DFT results

According to MEAM (force field), fcc Rh (at 15 gigapascals) has a mean atomic volume of 13.1 Å3/atom. In experiments on Rh (Fm-3m) at ambient pressure, the volume is 13.75 Å³/atom (diffraction).

At the rigid-ion Morse (force field) level, Mg2ZnO3 (P-3m1) (+0.75% biaxial strain in the (0001) plane) shows a mean atomic volume of 9.5 Å3/atom.

At the DFT (PBE) level, GeZrO3 (Pm-3m) shows a mean atomic volume of 14.0 Å3/atom.

At the DFT (PBE) level, HfW3S4O4 (Cmmm, no. 65) shows a mean atomic volume of 15.2 Å3/atom.

At the MACE-MPA-0 (machine-learned potential) level, MgZnZr2O6 (R3, no. 146) shows a mean atomic volume of 12.1 Å3/atom.

At the DFT-LDA level, PdSi (Pm-3m, no. 221) shows a mean atomic volume of 13.6 Å3/atom. In experiments on PdSi (Pnma), the volume is 14.65 Å³/atom (diffraction).

At the AM05 level, rutile TiO2 (biaxial ε_∥ = -0.5%, (001) plane) shows a mean atomic volume of 10.3 Å3/atom. Experiment gives unstrained TiO2 (P42/mnm) a volume of 10.41 Å³/atom (diffraction).

At the DFT-LDA level, In2GaAlP4 (R3m, no. 160) shows a mean atomic volume of 22.6 Å3/atom.

According to rev-vdW-DF2, Sn3Si3C4Ge2 (P3m1, no. 156) (-1.5% axial strain in the [1-100] direction) has a mean atomic volume of 16.6 Å3/atom.

At the DFT (PBE) level, TiMo2 (I4/mmm, no. 139) shows a mean atomic volume of 15.9 Å3/atom.

At the rev-vdW-DF2 level, Sn4S3Se4Te (P3m1) (+1.5% uniaxial strain along [0001]) shows a mean atomic volume of 26.0 Å3/atom.

According to DFT (PBE), InAl2P3 (Pmm2, no. 25) (+3% axial strain in the [010] direction) has a mean atomic volume of 22.8 Å3/atom.

According to CHGNet 0.3.0 (machine-learned potential), SnGeSi2O8 (Immm, no. 71) (-1% axial strain in the [100] direction) has a mean atomic volume of 9.5 Å3/atom.

At the PET-OMAD-S (machine-learned potential) level, Ti3Pt3Ge2Si (I-4m2, no. 119) (biaxial ε_∥ = +3%, (001) plane) shows a mean atomic volume of 17.5 Å3/atom.

At the DFT (PBEsol) level, HfVSiGe (Pmm2, no. 25) shows a mean atomic volume of 15.8 Å3/atom.

At the PET-OMat-S (machine-learned potential) level, HfTiO4 (P-421m, no. 113) shows a mean atomic volume of 11.7 Å3/atom.

At the DFT (PBEsol) level, Sc3Al2N5 (C2/m, no. 12) (biaxial ε_∥ = -3%, (100) plane) shows a mean atomic volume of 9.7 Å3/atom.

At the DFT (PBE) level, Mn2Pd3Ni3 (P-4m2, no. 115) shows a mean atomic volume of 13.3 Å3/atom.

At the vdW-DF-cx level, rock-salt VC (Fm-3m) shows a mean atomic volume of 8.8 Å3/atom. When it is measured, the volume is 9.14 Å³/atom (diffraction).

According to MACE-MPA-0 (machine-learned potential), VTaO4 (Cmmm) has a mean atomic volume of 11.6 Å3/atom.

At the PET-OMat-S (machine-learned potential) level, Ag11CuSn4 (Amm2, no. 38) (biaxial ε_∥ = +0.8%, (001) plane) shows a mean atomic volume of 19.2 Å3/atom.

At the DFT-LDA level, L10 NiCu (+1% axial strain in the [110] direction) shows a mean atomic volume of 10.5 Å3/atom.

According to DFT (PBEsol), TiSi (Cmmm, no. 65) (-1.2% axial strain in the [001] direction) has a mean atomic volume of 14.1 Å3/atom.

According to rev-vdW-DF2, TaWSe3Te (P3m1, no. 156) has a mean atomic volume of 22.5 Å3/atom.